GW (G0W0 from r2SCAN) run on triclinic AgTiF6 (P-1, #2) finished: calculated E_g^dir = 3.54 eV, quasiparticle residue at the top of the valence band = 0.70, spectral weight of the quasiparticle peak at the CBM = 0.70
r2SCAN+rVV10 run on C12H4F6 (C2/c) finished: calculated E_g^dir = 4.09 eV
GW (G0W0 from r2SCAN) run on double perovskite Ba2ZnMoO6 finished: calculated E_g^dir = 3.89 eV, quasiparticle residue at the top of the valence band = 0.73, spectral weight of the quasiparticle peak at the CBM = 0.78, calculated electronic band gap E_g with SOC included = 3.83 eV, calculated direct gap E_g,dir with spin-orbit coupling included = 3.89 eV
hybrid DFT (HSE06) run on tetragonal Cs3CdCl5 (I4/mcm, #140) finished: calculated E_g^dir = 4.98 eV, calculated electronic band gap E_g with SOC included = 4.95 eV
hybrid DFT (HSE06) run on rhombohedral Pu(NO2)3 (R3m, #160) finished: calculated E_g^dir = 3.14 eV
hybrid DFT (HSE06) run on cubic HfOSe (P213, #198) finished: calculated E_g^dir = 4.16 eV, calculated electronic band gap E_g with SOC included = 3.19 eV, calculated direct gap E_g,dir with spin-orbit coupling included = 3.92 eV
hybrid DFT (HSE06) run on monoclinic CsLaCuO3 (C2/m, #12) finished: calculated E_g^dir = 3.33 eV
hybrid DFT (HSE06) run on FeAmTeO6 (P-31c) finished: calculated E_g^dir = 2.78 eV
hybrid DFT (HSE06) run on monoclinic C4H10Cl4MoO2 (Cc, #9) finished: calculated E_g^dir = 1.71 eV
hybrid DFT (HSE06) run on Ba3Mn2Ge4O14 (C2) finished: calculated E_g^dir = 3.22 eV
hybrid DFT (HSE06) run on monoclinic NaPb2CeTe4 (P2/m, #10) finished: calculated E_g^dir = 1.75 eV
hybrid DFT (HSE06) run on tetragonal Ba5Eu8Zn4O21 (I4/m, #87) finished: calculated E_g^dir = 3.06 eV
hybrid DFT (HSE06) run on orthorhombic CdPa2O6 (Immm, #71) finished: calculated E_g^dir = 4.25 eV, calculated electronic band gap E_g with SOC included = 4.19 eV, calculated direct gap E_g,dir with spin-orbit coupling included = 4.19 eV
DFT (r2SCAN) run on tetragonal TmVO4 (I41/amd, #141) (remark: 4f levels left out) finished: calculated E_g^dir = 3.32 eV; vs expt.: band gap 3.7 eV (optical measurement)
hybrid DFT (HSE06) run on rhombohedral Li3YS3 (R-3, #148) finished: calculated E_g^dir = 4.32 eV, calculated electronic band gap E_g with SOC included = 3.97 eV
hybrid DFT (HSE06) run on YMnInTe3 (P21/m) finished: calculated E_g^dir = 1.58 eV, calculated electronic band gap E_g with SOC included = 1.10 eV
r2SCAN+U run on tetragonal Ba2ThMoO6 (I4/m, #87) finished: calculated E_g^dir = 1.35 eV, calculated electronic band gap E_g with SOC included = 1.31 eV
hybrid DFT (HSE06) run on monoclinic LaAu(CO3)2 (C2/c, #15) finished: calculated E_g^dir = 5.20 eV, calculated electronic band gap E_g with SOC included = 4.99 eV, calculated direct gap E_g,dir with spin-orbit coupling included = 4.99 eV
hybrid DFT (HSE06) run on orthorhombic Ca4Te3Se (Cmmm, #65) finished: calculated E_g^dir = 2.28 eV, calculated electronic band gap E_g with SOC included = 2.01 eV, calculated direct gap E_g,dir with spin-orbit coupling included = 2.01 eV
hybrid DFT (HSE06) run on tetragonal CsAgF3 (I4/mcm, #140) finished: calculated E_g^dir = 1.99 eV
r2SCAN+rVV10 run on orthorhombic C6H4N2O7U (P212121, #19) finished: calculated E_g^dir = 2.57 eV, calculated electronic band gap E_g with SOC included = 2.38 eV
hybrid DFT (HSE06) run on tetragonal Sr2SbH (P4/nmm, #129) finished: calculated E_g^dir = 1.76 eV, calculated electronic band gap E_g with SOC included = 1.31 eV, calculated direct gap E_g,dir with spin-orbit coupling included = 1.57 eV
hybrid DFT (HSE06) run on Sr4FeIrO8 (Cmmm) finished: calculated E_g^dir = 1.04 eV
r2SCAN+U run on orthorhombic Mn2O(PO4) (Pnma, #62) finished: calculated E_g^dir = 0.86 eV